Simulation summary

| Compound | Space group | measured | Functional | Theoretical smallest direct gap [eV] |
|---|---|---|---|---|
| Li₂MgSnSe₄ | Pmn2₁, no. 31 | band gap 2.62 eV (orthorhombic diamond-like, powder, 300 K, UV-vis-NIR diffuse reflectance) | HSE06 | 2.64 |
| α-SnO | P4/nmm | smallest direct gap 2.27 eV | vdW-DF3-opt2 | 2.06 |
| KSnSiH | P3m1 | - | HSE06 | 1.71 |
| BaBiO₂Cl | Cmcm, no. 63 | band gap 3.71 eV (powder, UV-vis diffuse reflectance) | r2SCAN | 3.72 |
| NbS₂Br₂ | C2/m, no. 12 | - | HSE06 | 2.29 |
| Cs₂RbCoCl₆ | Fm3̄m, no. 225 | - | HSE06 | 3.54 |
| K2InAlS4 | I-4 | - | r2SCAN | 3.23 |
| As₂Se₃ (diarsenic triselenide) | P3̄m1, no. 164 | As2Se3 (phase not stated): smallest direct gap 2.0 eV (single crystal, 300 K, optical absorption) | r²SCAN+rVV10 | 0.66 |
| NaBaH₃ | R3̄c, no. 167 | - | HSE06 | 3.90 |
| BaSrH2I2 | P4mm | - | HSE06 | 3.85 |
| NaAsSeS | Cc, no. 9 | - | HSE06 | 1.56 |
| Sr₅Hg₇Ti₁₂O₃₆ | P1̄, no. 2 | - | HSE06 | 3.28 |